DFT results

## K₂ClBr in R3̄m, rhombohedral, biaxially strained by -1% in the (0001) plane
vdW-DF2 results
remark: without LO-TO splitting
maximum zone-center phonon frequency (no LO-TO splitting): 154 cm^-1

## Hg₂SSe in P3m1, trigonal, (0001) in-plane biaxial strain of -2.25%, no out-of-plane cell relaxation
Stillinger-Weber (force field) results
remark: without LO-TO splitting
maximum zone-center phonon frequency (no LO-TO splitting): 352 cm^-1

## K₂Se in P6₃/mmc, hexagonal, under 0.5 GPa
DFT (PBE) results
remark: without LO-TO splitting
maximum zone-center phonon frequency (no LO-TO splitting): 168 cm^-1

## Pd2NiCd in Pmm2
SevenNet-0 (machine-learned potential) results
remark: without LO-TO splitting
maximum zone-center phonon frequency (no LO-TO splitting): 203 cm^-1

## AlGa₂InSb₄ in Pm, monoclinic
PET-OMat-S (machine-learned potential) results
remark: without LO-TO splitting
maximum zone-center phonon frequency (no LO-TO splitting): 298 cm^-1

## hexagonal CdTe in P6₃mc, hexagonal, under uniaxial strain of +1% in the [11̄00] direction
DFT (PBE) results
remark: without LO-TO splitting
maximum zone-center phonon frequency (no LO-TO splitting): 138 cm^-1
measured: unstrained CdTe (F-43m): highest zone-centre phonon 141 cm⁻¹ (Raman scattering)

## NbCs₃O₈ in I4̄2m, tetragonal
MACE-MPA-0 (machine-learned potential) results
remark: without LO-TO splitting
maximum zone-center phonon frequency (no LO-TO splitting): 818 cm^-1
measured: highest zone-centre phonon 835 cm⁻¹ (powder, room-temperature Raman)

## AlInN₂ in Cm, monoclinic, biaxially strained by +1.6% in the (001) plane
DFT (PBEsol) results
remark: without LO-TO splitting
maximum zone-center phonon frequency (no LO-TO splitting): 742 cm^-1

## Al2AsSb in R3m
MACE-MPA-0+D3(BJ) (machine-learned potential) results
remark: without LO-TO splitting
maximum zone-center phonon frequency (no LO-TO splitting): 350 cm^-1

## TiZrO₄ in I4̄m2, tetragonal, ε = +1% along [110], all other strain components zero
SevenNet-l3i5 (machine-learned potential) results
remark: without LO-TO splitting
maximum zone-center phonon frequency (no LO-TO splitting): 623 cm^-1
measured: unstrained TiZrO4 (alloy, Pbcn): highest zone-centre phonon 799 cm⁻¹ (Raman spectroscopy)

## antiperovskite InLu₃N
DFT (PBE) results
remark: without LO-TO splitting
maximum zone-center phonon frequency (no LO-TO splitting): 420 cm^-1

## CdB4Ge in Pmmm
PET-MAD-S 1.6 (machine-learned potential) results
remark: without LO-TO splitting
maximum zone-center phonon frequency (no LO-TO splitting): 744 cm^-1